According to GFN1-xTB (tight binding), AlGa4As4Sb (space group Imm2) has a volume of 24.5 Å^3/atom.
According to SevenNet-l3i5 (machine-learned potential), NbZrPb2O6 (space group P4/mmm) (at 4 gigapascals) has a volume of 14.1 Å^3/atom.
According to SevenNet-0 (machine-learned potential), LuAg2GaO4 (space group C2/m) has a volume of 14.2 Å^3/atom.
In experiments on LiNbO3 (R3c), the volume is 10.62 Å³/atom (293 K, diffraction). At the MACE-MPA-0 (machine-learned potential) level, LiNbO3 (space group Pm-3m) shows a volume of 12.7 Å^3/atom.
According to GFN1-xTB (tight binding), MoNbS3 (space group P2_1/m) has a volume of 17.2 Å^3/atom.
According to EAM (force field), Ni2Fe3 (space group C2/m) (under biaxial strain of +2.4% in the (100) plane) has a volume of 11.4 Å^3/atom.
As measured, unstrained NbN (P-6m2) has a volume of 10.44 Å³/atom (diffraction). According to PET-MAD-S 1.6 (machine-learned potential), WC-type niobium mononitride (under biaxial strain of -3% in the (0001) plane) has a volume of 10.4 Å^3/atom.
Experimentally, CoLiF4 (P21/c) has a volume of 10.65 Å³/atom (diffraction). At the PBE+U level, CoLiF4 (space group I4_1/amd) shows a volume of 12.5 Å^3/atom.